Simulation summary

Formula	Symmetry	System	Functional	Remark	Result	observed
Ta2MoVC4	C2/m	+2% biaxial strain in (001), no Poisson relaxation	PW91	-	density of states within about 0.2 eV of the Fermi energy 0.421 states/eV per atom	-
NaO	P-62m	-2.4% biaxial strain in (11-20), no Poisson relaxation	RPBE+D3	-	theoretical direct band gap 2.519 eV	-
AgAu2	Cmcm	(001) in-plane biaxial strain of +0.5%	vdW-DF2	-	theoretical band gap 0.00 eV	-
MnFeNi6	P4/mmm	+1.2% uniaxial strain along [001]	MACE-MPA-0 (machine-learned potential)	-	volume 11.3 Å3/atom	-
Mn2CoNi	Pmmm	(100) in-plane biaxial strain of +2.25%	PBE	-	volume 11.6 Å3/atom	-
GaSi2	P-3m1	-	PBEsol	-	volumetric mass density 4.494 g/cc; average nearest-neighbor distance 2.725 Å; lattice parameter a 2.726 Å; lattice parameter c 7.230 Å; mean distance d_avg of the 12 nearest atoms from the Si site 2.783 Å	-
PtMn	R-3m	-	r2SCAN	not the ground state	volume 15.1 Å3/atom	PtMn (P4/mmm): volume = 14.66 Å³/atom (diffraction)
Ni	Im-3m	-	PBEsol	doubtful: the cell is unstable against strain in DFT	elastic stiffness constant C11 168.0 GPa; elastic stiffness constant C12 250.0 GPa; elastic stiffness constant C44 175.6 GPa	-
Pt3PdGeSi3	Pm	at 16 gigapascals	PW91	-	density of states within about 0.2 eV of the Fermi energy 0.235 states/eV per atom	-
FePt4Ni3	P4mm	-	PET-OMat-S (machine-learned potential)	-	bulk modulus B 159 GPa	-
SrCaNb2O6	Fm-3m	-	PBEsol	-	volumetric mass density 5.315 g/cc; average nearest-neighbor distance 2.165 Å; lattice parameter a 7.999 Å; mean distance d_avg of the 6 nearest atoms from the Nb site 2.000 Å	-
Sr4MnOsO8	Cmmm	-	PBE+U	-	lattice parameter a 5.667 Å; unit-cell parameter b 12.48 Å; lattice parameter c 5.665 Å	-
rock salt CsBr	Fm-3m	(001) in-plane biaxial strain of -3%	r2SCAN	-	energy difference ΔE with respect to the unstrained lattice 10.40 meV/atom; average of the two in-plane principal stresses (tension taken as positive) -1.213 GPa	-
Ba3Ti2SnO9	Amm2	-	PBE	-	electron effective mass 2.55 mₑ	-
TlAl2CAs	P4mm	(001) in-plane biaxial strain of +1%	revTPSS	-	energy difference ΔE with respect to the unstrained lattice 1.512 meV/atom; average of the two in-plane principal stresses (tension taken as positive) 1.199 GPa	-
CoNiSi2	P4/mmm	-	PBEsol	-	volume 10.7 Å3/atom	-
CuAlTi2O6	R3	-	r2SCAN+D3(BJ)-ATM	-	theoretical direct band gap 1.126 eV	-
FeSnS3	R3m	-	r2SCAN+rVV10	not the ground state	density of states within about 0.2 eV of the Fermi energy 0.451 states/eV per atom; near-EF spin polarization -60.69 %; highest spin moment of any atom 1.611 μ_B	-
wurtzite MgO	P63mc	at 1.5 GPa	PW91	-	electron effective mass 0.36 mₑ	-
ScPb2NbO6	P4/mmm	-	LDA	-	theoretical band gap 1.38 eV	ScPb2NbO6 (alloy, Pm-3m): band gap = 3.2 eV (optical absorption edge)
Ta4CN2	I4/mmm	-	r2SCAN	-	volume 12.0 Å3/atom	-
Ta3NbFe2C	Fd-3m	-	PBE	-	ΔHf -0.31 eV/atom	-
wurtzite BP	-	-3% [11-20] uniaxial strain	PBE	-	avg. transverse strain εT 0.278 %	-
SnSi4C5	P3m1	-	PBE	-	volume 11.6 Å3/atom	-